First-principles data

crystal, space group, case, method, remark, result, lab value
AlHf₃S₆, C2/m, -, "r²SCAN+rVV10, for the best-conducting or the mean polarisation", above a zero of ε1 at 1.97 eV that is too damped to count, lowest plasmon energy ħω_p (highest-conductivity or averaged polarization) 20.52 eV, -
Ac₅Pb₃Ge, P6₃/mcm, -, r²SCAN, -, volume 37.3 A^3/atom, -
NaGeB₆, Cmce, -, r²SCAN, -, formation energy -0.07 eV per atom, -
SrHfTi₂O₇, I4̄m2, gap: G0W0, G₀W₀@r²SCAN, -, theoretical minimum direct G0W0 band gap without excitonic effects 4.12 eV, -
GeAsSe, Pnna, -, HSE06+D3, -, volume 24.0 A^3/atom, volume 24.94 Å³/atom (diffraction)
KTlGa2Te3, P2/m, (001) surface, r²SCAN+rVV10, may be polar, specific surface energy 0.66 J/m2, -
Ca₂AsS, R3̄m, -, r²SCAN, -, formation energy -1.71 eV per atom, -
PdVO₂, R3̄m, -, r²SCAN, -, maximum local magnetic moment 1.32 Bohr magnetons; saturation magnetization 0.00 T; abs(P(E_F)) 0.00 %; energy advantage of parallel spin alignment over the best alternative arrangement -46 meV per magnetic atom, -
GdB₃O₆, Cc, -, "HSE06, on the structure from r²SCAN, of the electrons alone, at long wavelengths", -, index of refraction 1.558; n_max − n_min 0.074, -
BiMgSiS₄, P4/nnc, -, r²SCAN, -, bulk modulus 19 GPa, -
Mg₇CrS₈, I4/mmm, -, r²SCAN, -, bulk modulus 80 GPa, -
NaSn, Cmcm, -, rev-vdW-DF2, -, ρ 4.24 g/cc; density of states at the Fermi energy 0.333 per eV per atom, -